{"formula": "Na₄BaP₂", "sg": "#166", "case": "gap: HSE06, wavelength: 589, thickness: 500", "xc": "r2SCAN with independent particles and HSE06's gap", "spread of the absorption onset energy E_onset between polarisations [eV]": 0.04, "α(589 nm) [per μm]": 5.31, "theoretical maximum solar cell efficiency for a film 500 nm thick [%]": 28.8, "electronic contribution to the relative permittivity at the independent-particle level": 6.97}
{"formula": "Ga₂B₃P₅O₂₀", "sg": "#5", "case": "gap: HSE06, wavelength: 589, thickness: 500", "xc": "r2SCAN with independent particles and HSE06's gap", "spread of the absorption onset energy E_onset between polarisations [eV]": 0.35, "α(589 nm) [per μm]": 0.00, "electronic contribution to the relative permittivity at the independent-particle level": 2.43, "Abbe's number": 89.2}
{"formula": "Sr₂BN₂Cl", "sg": "#62", "case": "gap: G0W0, wavelength: 589, thickness: 500", "xc": "r2SCAN+rVV10 with independent particles and G0W0's gap", "spread of the absorption onset energy E_onset between polarisations [eV]": 0.31, "α(589 nm) [per μm]": 0.00, "electronic contribution to the relative permittivity at the independent-particle level": 3.24, "Abbe's number": 38.8}
{"formula": "ZrSnS₃", "sg": "#62", "case": "gap: HSE06, wavelength: 589, thickness: 500", "xc": "r2SCAN+rVV10 with independent particles and HSE06's gap", "spread of the absorption onset energy E_onset between polarisations [eV]": 0.81, "α(589 nm) [per μm]": 2.27, "theoretical maximum solar cell efficiency for a film 500 nm thick [%]": 22.6, "electronic contribution to the relative permittivity at the independent-particle level": 8.74}
{"formula": "Na₂Sr(OH)₂S·6H₂O", "sg": "#99", "case": "gap: HSE06, wavelength: 589, thickness: 500", "xc": "r2SCAN+rVV10 with independent particles and HSE06's gap", "spread of the absorption onset energy E_onset between polarisations [eV]": 0.69, "α(589 nm) [per μm]": 0.00, "electronic contribution to the relative permittivity at the independent-particle level": 2.68, "Abbe's number": 35.5}
{"formula": "Ba₃SiO₅", "sg": "#140", "case": "gap: G0W0, wavelength: 589, thickness: 500", "xc": "r2SCAN with independent particles and G0W0's gap", "spread of the absorption onset energy E_onset between polarisations [eV]": 0.14, "α(589 nm) [per μm]": 0.00, "electronic contribution to the relative permittivity at the independent-particle level": 3.26, "Abbe's number": 56.0}
{"formula": "beta-ZrNCl", "case": "gap: HSE06, wavelength: 589, thickness: 500", "experiment": "electronic permittivity = 5 (in the basal plane, optical reflectivity)", "xc": "r2SCAN+rVV10 with independent particles and HSE06's gap", "spread of the absorption onset energy E_onset between polarisations [eV]": 0.25, "α(589 nm) [per μm]": 0.00, "theoretical maximum solar cell efficiency for a film 500 nm thick [%]": 0.7, "electronic contribution to the relative permittivity at the independent-particle level": 5.33, "Abbe's number": 21.0}
{"formula": "TaI2Cl2", "sg": "Immm", "case": "gap: G0W0, wavelength: 450, thickness: 500", "xc": "r2SCAN+rVV10 with independent particles and G0W0's gap", "spread of the absorption onset energy E_onset between polarisations [eV]": 0.68, "α(450 nm) [per μm]": 0.23, "theoretical maximum solar cell efficiency for a film 500 nm thick [%]": 8.6, "electronic contribution to the relative permittivity at the independent-particle level": 5.50}
{"formula": "ZnNH", "sg": "#9", "case": "gap: G0W0, wavelength: 589, thickness: 500", "xc": "r2SCAN with independent particles and G0W0's gap", "spread of the absorption onset energy E_onset between polarisations [eV]": 0.96, "α(589 nm) [per μm]": 0.00, "theoretical maximum solar cell efficiency for a film 500 nm thick [%]": 11.4, "electronic contribution to the relative permittivity at the independent-particle level": 4.13}
{"formula": "TlCu2NbS4", "sg": "Ama2", "case": "gap: HSE06, wavelength: 470, thickness: 500", "xc": "r2SCAN+rVV10 with independent particles and HSE06's gap", "spread of the absorption onset energy E_onset between polarisations [eV]": 0.15, "α(470 nm) [per μm]": 0.94, "theoretical maximum solar cell efficiency for a film 500 nm thick [%]": 9.8, "electronic contribution to the relative permittivity at the independent-particle level": 7.07}
{"formula": "vacancy-ordered double perovskite Rb₂PtBr₆", "sg": "#225", "case": "gap: HSE06, wavelength: 589, thickness: 500", "xc": "r2SCAN+rVV10 with independent particles and HSE06's gap", "spread of the absorption onset energy E_onset between polarisations [eV]": 0.00, "α(589 nm) [per μm]": 0.00, "theoretical maximum solar cell efficiency for a film 500 nm thick [%]": 7.5, "electronic contribution to the relative permittivity at the independent-particle level": 4.45}
{"formula": "KCuHfS₃", "sg": "#63", "case": "gap: HSE06, wavelength: 589, thickness: 500", "xc": "r2SCAN with independent particles and HSE06's gap", "spread of the absorption onset energy E_onset between polarisations [eV]": 0.82, "α(589 nm) [per μm]": 1.91, "theoretical maximum solar cell efficiency for a film 500 nm thick [%]": 24.7, "electronic contribution to the relative permittivity at the independent-particle level": 6.46}
{"formula": "double perovskite Cs₂AgGaBr₆", "case": "gap: HSE06, wavelength: 589, thickness: 500", "xc": "r2SCAN+rVV10 with independent particles and HSE06's gap", "spread of the absorption onset energy E_onset between polarisations [eV]": 0.00, "α(589 nm) [per μm]": 4.50, "theoretical maximum solar cell efficiency for a film 500 nm thick [%]": 17.6, "electronic contribution to the relative permittivity at the independent-particle level": 4.40}
{"formula": "TlInCl₂", "sg": "#62", "case": "gap: HSE06, wavelength: 450, thickness: 500", "xc": "r2SCAN+rVV10 with independent particles and HSE06's gap", "spread of the absorption onset energy E_onset between polarisations [eV]": 0.65, "α(450 nm) [per μm]": 4.04, "theoretical maximum solar cell efficiency for a film 500 nm thick [%]": 11.3, "electronic contribution to the relative permittivity at the independent-particle level": 5.51}
{"formula": "RbNa₂BO₃", "sg": "#59", "case": "gap: G0W0, wavelength: 589, thickness: 500", "xc": "r2SCAN with independent particles and G0W0's gap", "spread of the absorption onset energy E_onset between polarisations [eV]": 0.95, "α(589 nm) [per μm]": 0.00, "electronic contribution to the relative permittivity at the independent-particle level": 2.32, "Abbe's number": 80.6}
{"formula": "MgIn₂Se₄", "sg": "#166", "case": "gap: G0W0, wavelength: 589, thickness: 500", "xc": "r2SCAN with independent particles and G0W0's gap", "spread of the absorption onset energy E_onset between polarisations [eV]": 0.63, "α(589 nm) [per μm]": 1.14, "theoretical maximum solar cell efficiency for a film 500 nm thick [%]": 20.4, "electronic contribution to the relative permittivity at the independent-particle level": 5.87}